DFT results

Calculations on V substituting for Cd in MgCdTe2 (R3m) (under +0.75% of biaxial strain in the (0001) plane ({111} on the underlying cubic axes), 25% V) with PBEsol yield a lattice constant a of 4.613 Å, a c of 21.94 Å, an average nearest-neighbor distance at the 4-coordinate dopant site of 2.697 Å and a volumetric strain based on volume per atom of -1.234 %.
Calculations on Cu at the Fe position in a sheet of FeBr₂ (iron(II) bromide) (25% Cu substitution) with PBEsol yield a DOS near E_F (about ±0.4 eV) of 0.864 states/eV per atom, a degree of spin polarisation around E_F of -79.77 %, a total spin moment per cell of 13 Bohr magnetons and a largest local spin magnetic moment μ_spin of 3.457 Bohr magnetons.
Calculations on rhombohedral Cd₂GeSiO₆ (R3, No. 146) with PBEsol yield an effective mass of electrons of 0.23 m_e.
Calculations on a neutral S-on-Ta antisite in a sheet of TaS2 (36-atom cell) with PBEsol yield a workfunction of 5.90 eV.
With PBE, we obtain for a neutral As vacancy defect (next to 3 Al and 1 In) in orthorhombic InAl₃PAs₃ (Amm2, No. 38) (32-atom supercell, referenced to the pure elements) (remark: doubtful: it includes the strain energy of another functional's geometry) a ΔE_f of 3.09 eV.
Calculations on the (112̄0) rhombohedral GaBiO₃ surface (R3c, No. 161) (t_film = 5.5 Å) with PBEsol+D3 (remark: doubtful: it includes the strain energy of another functional's geometry) yield a surface energy per unit area of 1.18 J/m².
Calculations on the (001) tetragonal ordered Sc₀.₅Al₀.₅N surface (I4₁/amd, No. 141) (t_film = 8.3 Å) with BLYP yield a valence band maximum below the vacuum level of 3.57 eV.
With PET-MAD-S 1.6+D3(BJ) (machine-learned potential), we obtain for an isolated sheet of orthorhombic Sb₂Se₃ (antimony selenide) (Pnma, No. 62) (layer number N = 1) an energy of cleavage of 0.44 J/m².
With MACE-MPA-0 (machine-learned potential), we obtain for rhombohedral NbTaLi₂O₆ (R3, No. 146) an average volume per atom of 11.0 Å^3/atom.
With LAK, we obtain for InLiO (P4/mmm) (under -1.5% of biaxial strain in the (001) plane (on the ordered crystal's own axes)) a DOS near E_F (about ±0.4 eV) of 0.126 states/eV per atom.
With SCAN, we obtain for a neutral In vacancy defect in trigonal ordered In₀.₂₅Al₀.₇₅N (P3m1, No. 156) (32 atoms/cell) (remark: doubtful) a calculated largest energy gap near the Fermi level of 0.658 eV.
Calculations on the (112̄0) trigonal GaInPSb surface (P3m1, No. 156) (t_film = 8.5 Å) with PBE yield an avg. NN distance r_NN of 2.522 Å, a slab thickness between the outermost nuclei of 7.682 Å and a shortest interatomic contact of 2.375 Å.
Calculations on the (001) surface of gamma-TiCu (P4/nmm) (5.8 Å film) with LDA yield a workfunction of 3.55 eV.
In the lab, Rh (Fm-3m) shows a volume of 13.75 Å³/atom (diffraction). With PBE, we obtain for hcp Rh (P63/mmc) an average volume per atom of 14.2 Å^3/atom.
With PBE, we obtain for a neutral O vacancy in CdO (Fm-3m) (32-atom cell, Cd-rich) (remark: doubtful) a ΔE_f of 0.53 eV.
With PBEsol+D3(BJ), we obtain for Al2NP (R3m) a calculated HOMO-LUMO energy gap ΔE_HL of 0.000 eV.